Hf2Si2PI (P4mm) was studied in DFT (PBE), where its bulk modulus equals 54 GPa. tetragonal SnPbBa2O6 (P4/mmm) (-1.5% biaxial strain in the (001) plane) was studied in DFT (PBEsol), where its density of states within about 0.2 eV of the Fermi level equals 0.031 states/eV per atom, its energy relative to the unstrained cell equals 6.569 meV/atom and its mean in-plane stress, positive in tension equals -4.606 GPa. rhombohedral ZnMgO2 (R3m) was studied in AM05 (remark: without LO-TO splitting), where its highest zone-center phonon equals 548 cm⁻¹. Within PBE+U, monoclinic AlGd2Ge6 (C2/m) is found to have a largest spin moment on one atom of 6.920 μB. Within DFT (PBE), hexagonal GeC (P63mc) (on the lattice of SiC) is found to have a lowest optical phonon at the zone centre (negative if imaginary) of 144.5 cm⁻¹, a mean electronic relative permittivity of 7.297, a long-wavelength refractive index (mean over directions) of 2.701 and a birefringence (extraordinary less ordinary index) of 0.048. tetragonal TiZrHf2O8 (P-42m) (+2.4% biaxial strain in the (001) plane) was studied in HSEsol, where its theoretical smallest direct gap equals 5.077 eV. β-quartz GeO2 (P6222) (at 6 GPa) was studied in optB88-vdW, where its volume equals 15.5 Å³ per atom. In experiments on GeO2 (P42/mnm) at ambient pressure, the volume is 9.26 Å³/atom (diffraction). Within r2SCAN meta-GGA, orthorhombic AuSi2N3 (Cmc21) (+2.4% biaxial strain in the (100) plane) is found to have a longest distance from Si to its first shell of neighbours of 1.809 Å and a strain normal to the (100) plane of -1.352 %. rhombohedral perovskite NbKO3 was studied in DFT (PBEsol) (remark: doubtful), where its hole mass (harmonic mean over directions) equals 1.671 m_e. orthorhombic PbSn2In3Na2 (Pmmm) was studied in LAK, where its theoretical band gap equals 0.00 eV. Within DFT (PBEsol), O3-NaCoO2 (R-3m) (+3% uniaxial strain along [1-100], other dimensions held) (remark: doubtful) is found to have a mean electronic relative permittivity of 8.575 and a long-wavelength refractive index (mean over directions) of 2.928. hexagonal Ir6NbBaSi4 (P6/mmm) was studied in MACE-MPA-0 (machine-learned potential), where its volume equals 16.5 Å³ per atom. Within LDA (VWN), Sb2S3 (R-3m) (remark: doubtful: the gap is so narrow that the bands may be crossed or inverted) is found to have a theoretical smallest direct gap of 0.120 eV. In the lab, Sb2S3 (Pnma) shows a smallest direct gap of 1.72 eV (single crystal, optical absorption). trigonal TiZrS4 (P-3m1) (+5.4% shear strain between [0001] and [1-100]) was studied in optB88-vdW (remark: without LO-TO splitting), where its highest zone-center phonon equals 360 cm⁻¹. h-BN was studied in rev-vdW-DF2, where its theoretical smallest direct gap equals 3.564 eV. Measurements on BN (hexagonal layered, P63/mmc) find a smallest direct gap of 6.36 eV (film, 300 K, photocurrent excitation spectroscopy). Within DFT (PBEsol), rhombohedral TiBaO3 (-3% biaxial strain in the (0001) plane) is found to have a lattice constant a of 5.488 Å, a lattice constant c of 7.038 Å, a density of 6.328 g/cm³, a mean distance to the nearest neighbour of 2.064 Å, a shortest distance from Ba to its first shell of neighbours of 2.745 Å and a longest distance from Ba to its first shell of neighbours of 2.884 Å. In experiments on unstrained TiBaO3 (R3m), a = 5.655, c = 6.955 Å (diffraction). In experiments on unstrained TiBaO3 (phase not stated), the density is 5.9 g/cm³ (described as isotropic).